Crystal & Symmetry & System & Functional & Remark & Result & expt. \\
\hline
CaIrO3-type MgSiO$_{3}$ & - & at 1.5 GPa & PBEsol & - & volume 8.2 Å³/atom & MgSiO3 (Pbca) at ambient pressure: volume 10.41 Å³/atom (diffraction) \\
AlGaSSe2 & P1 & - & PET-OMat-S (machine-learned potential) & - & energy of formation -0.75 eV/atom & - \\
CrIn & Fd$\bar{3}$m, cubic & - & HISS & - & calculated band gap 0.00 eV & - \\
NaBiTi$_{2}$O$_{6}$ & P4mm, tetragonal & - & PBEsol & doubtful: it relaxed to a cell whose proportions differ from the given one's by over 8% & shear modulus (Hill average) 31.81 GPa; Young's modulus (Hill average) 83.27 GPa; energy relative to the C2/c structure -44.80 meV/atom; Poisson's ratio (Hill average) 0.309; longitudinal speed of sound in a polycrystal 4.482 km/s & - \\
W2GaC & P63/mmc & - & LDA & doubtful: it includes the strain energy of another functional's geometry & energy of formation 0.01 eV/atom & - \\
CS$_{2}$ & Cmce, orthorhombic & at 1.5 GPa & rVV10 & doubtful & hole mass (harmonic mean over directions) 0.800 m_e & - \\
La$_{2}$Y$_{3}$ScO$_{9}$ & P3m1, trigonal & - & PBEsol & - & energy of formation -3.51 eV/atom & - \\
Sr2FeAsO6 & I4/m & spins ferromagnetic & PBEsol & - & calculated band gap 0.25 eV & - \\
CH4 & I-43m & - & r2SCAN+D3(BJ) & - & median energy of the optical transitions 12.92 eV & - \\
YGa$_{12}$ & Fm$\bar{3}$m, cubic & - & optB86b-vdW & - & energy of formation 0.06 eV/atom & - \\
ScRhGeAl4 & P4/mmm & - & r2SCAN & - & volume 16.8 Å³/atom & - \\
HfSbS$_{4}$ & C2/m, monoclinic & - & vdW-DF2 & - & energy of formation -0.98 eV/atom & - \\
trirutile Ta$_{2}$VO$_{6}$ & - & +2% biaxial strain in the (001) plane & LDA & not the ground state & calculated band gap 0.00 eV & - \\
C$_{20}$H$_{8}$S$_{2}$ & P2$_{1}$/c, monoclinic & - & rVV10 & doubtful & hole mass (harmonic mean over directions) 2.902 m_e & - \\
Hf$_{2}$ZrTiSi$_{4}$ & Pm, monoclinic & -1.5% uniaxial strain along [100] & PBEsol & - & density of states within about 0.2 eV of the Fermi level 0.252 states/eV per atom; energy relative to the unstrained cell 3.372 meV/atom; uniaxial stress, positive in tension -4.391 GPa & - \\
CBr3F3Ge & C2/m & - & r2SCAN+D3(BJ)-ATM & - & calculated band gap 3.86 eV & - \\